First-principles data

Calculations on CdTiTeO6 (P312) with r2SCAN meta-GGA yield an enthalpy of formation of -1.92 eV per atom.

With SevenNet-l3i5+D3(BJ) (machine-learned potential), we obtain for Cs2NaAuO (cesium sodium gold oxide) (P4/mmm, #123) a cell volume per atom of 31.5 Å3/atom.

With GFN1-xTB (tight binding), we obtain for aluminum arsenide (AlAs) (6 GPa) a cell volume per atom of 20.2 Å3/atom. In the lab, AlAs (F-43m) at ambient pressure shows a volume of 22.67 Å³/atom (diffraction).

With DFT-LDA, we obtain for InBSb2 (P-4m2, #115) (-1.6% strain applied along the [001] axis) a D(E) averaged from about 0.2 eV below to about 0.2 eV above E_F of 0.100 states/eV per atom, an energy relative to the unstrained structure of 1.462 meV per atom and an applied uniaxial stress (σ > 0 for tension) of -1.257 GPa.

With r2SCAN meta-GGA, we obtain for Bi4As2SeS3 (Cm, #8) (remark: doubtful) an electron effective mass m* of 0.21 m0.

Calculations on intermetallic YPdIn (P-62m, #189) with DFT (PBEsol) yield a D(E) averaged from about 0.4 eV below to about 0.4 eV above E_F of 0.611 states/eV per atom and a highest zone-center phonon frequency of the computed cell of 175.1 1/cm.

With MACE-MPA-0 (machine-learned potential), we obtain for intermetallic Pd3In (Pm-3m, #221) (under biaxial strain of +0.75% in the (111) plane) an energy relative to the unstrained structure of 1.216 meV per atom and an avg. in-plane stress (+ = tension) of 1.525 GPa.

With SevenNet-l3i5+D3(BJ) (machine-learned potential), we obtain for Cs4TlCl5 (cesium thallium chloride) (I4, #79) (uniaxially strained by +2.4% along [100], zero transverse strain) an energy relative to the unstrained structure of 1.872 meV per atom and an applied uniaxial stress (σ > 0 for tension) of 0.598 GPa.